DFT results

Compound  Space group  Case  Method  Remark  Theoretical band gap [eV]  experiment
W3MoSe2Te6  #156  ε_[1-100] = -1.2%, uniaxial  r2SCANh  -  0.69  -
Sr2H2BrI  #99  -  r2SCAN+D3(BJ)  -  4.01  -
3R-tungsten(IV) selenide  -  ε_biax = +1% in the (0001) plane  GFN1-xTB (tight binding)  doubtful: it relaxed to a cell whose proportions differ from the given one's by over 8%  1.32  unstrained WSe2 (layer-type, P63/mmc): band gap 1.2 eV
Cd2OTe  #156  at 1 GPa  BLYP  -  0.00  -
HfCuZn4  P6/mmm  -  HSE06  -  0.00  -
ScAgS2  #156  -  HSE06  -  2.62  -
half-Heusler TaIrSn  -  -  DD-RSH-CAM  -  1.42  optical gap 2.4 eV (diffuse reflectance)
ZrMoGe4  #65  -  HISS  -  0.00  -